Calculated properties

Formula & Space group & System & Method & Remark & Result & experimental value \\
\hline
Sc$_6$Co$_2$Ni$_3$Pt & #107 & - & r2SCAN meta-GGA & - & net moment 0.2 μB/atom & - \\
Na4KI5 & Immm & - & HSE06 hybrid DFT & - & calculated smallest direct gap 4.578 eV & - \\
L12 ZrPt$_3$ & - & - & PET-OMAD-S (machine-learned potential) & - & energy of formation -1.1 eV/atom & ZrPt3 (P63/mmc): formation enthalpy = -552 kJ/mol (298 K) \\
BaSrLa2Ag8 & Immm & - & HSE06 hybrid DFT & - & calculated band gap 0.0 eV & - \\
δ-MoN & #186 & - & BLYP & - & calculated band gap 0.0 eV & band gap = 0 eV (a metal, no gap) \\
VSn$_3$Se$_8$ & #10 & - & DFT-LDA & doubtful: it includes the strain energy of another functional's geometry & energy of formation -0.4 eV/atom & - \\
Heusler ZrPd$_2$In & - & - & DFT (PBEsol) & - & density of states within about 0.2 eV of the Fermi level 0.678 states/eV per atom; mean Fermi velocity 3.927 10⁵ m/s & - \\
CaYPd$_4$Mg$_2$ & #187 & - & r2SCAN meta-GGA & - & density 6.318 g/cm³; mean distance to the nearest neighbour 2.774 Å; lattice constant a 4.506 Å; lattice constant c 9.018 Å; mean distance from the Mg site to its 6 nearest neighbours 2.707 Å & - \\
PoTe3Se8 & C2 & - & rVV10 & - & bulk modulus 29 GPa & - \\
FeF$_4$ & #65 & -0.75% [100] uniaxial strain & DFT-LDA & not the ground state & net moment 0.0 μB/atom & - \\
Na$_2$LiTaO$_4$ & #8 & - & BLYP & - & volume 12 Å³/atom & - \\
CdTlF$_6$ & #148 & - & r2SCAN meta-GGA & - & density of states within about 0.2 eV of the Fermi level 0.449 states/eV per atom & - \\
BeAg2GeS4 & I-4 & - & HSE06 hybrid DFT & - & calculated smallest direct gap 2.663 eV; hole mass (harmonic mean over directions) 0.673 m_e & - \\
CaGeIn$_4$O$_8$ & #160 & - & DFT-LDA & - & energy of formation -1.9 eV/atom & - \\
CaLiScIn & #216 & in the CaMgScIn lattice & PET-OMAD-S (machine-learned potential) & without LO-TO splitting & top optical phonon 258 cm-1 & - \\
Ni2CuSn & I4/mmm & +2% biaxial strain in the (001) plane & SCAN+rVV10 & - & density of states within about 0.2 eV of the Fermi level 0.570 states/eV per atom; mean Fermi velocity 5.256 10⁵ m/s; energy relative to the unstrained cell 1.758 meV/atom; mean in-plane stress, positive in tension 0.128 GPa & - \\
1T-SnSe2 & P-3m1 & +4.5% uniaxial strain along [11-20] & r²SCAN+D3(BJ) & - & mean transverse strain -1.380 % & - \\
InGaSe$_3$ & #9 & - & HSE06 hybrid DFT & - & calculated band gap 1.8 eV & - \\
LaAl$_2$GaN$_4$ & #25 & - & DFT (PBEsol) & - & hole mass (harmonic mean over directions) 1.037 m_e; shear modulus (Hill average) 54.87 GPa; Young's modulus (Hill average) 147.0 GPa; Poisson's ratio (Hill average) 0.339; longitudinal speed of sound in a polycrystal 6.603 km/s & - \\
In$_3$Al$_3$Sb$_2$As$_4$ & #156 & under 3 GPa & PET-OMAD-S+D3(BJ) (machine-learned potential) & - & volume 26 Å³/atom & - \\
Mg5ZnS2Se2Te2 & P1 & - & r²SCANh & - & calculated band gap 2.8 eV & - \\
Zr3SSeTe4 & P3m1 & - & rVV10 & without LO-TO splitting & top optical phonon 267 cm-1 & - \\
Y$_3$LuGaB$_3$ & #8 & - & MACE-MPA-0 (machine-learned potential) & - & shear modulus (Hill average) 34.93 GPa; Young's modulus (Hill average) 87.19 GPa; highest zone-centre vibration of the computed cell 645.5 cm⁻¹; Poisson's ratio (Hill average) 0.248; longitudinal speed of sound in a polycrystal 4.149 km/s; transverse speed of sound in a polycrystal 2.401 km/s & - \\
BaIn$_2$TeSe$_3$ & #5 & (100) biaxial strain, ε = -1% & r2SCAN meta-GGA & - & calculated smallest direct gap 2.185 eV & - \\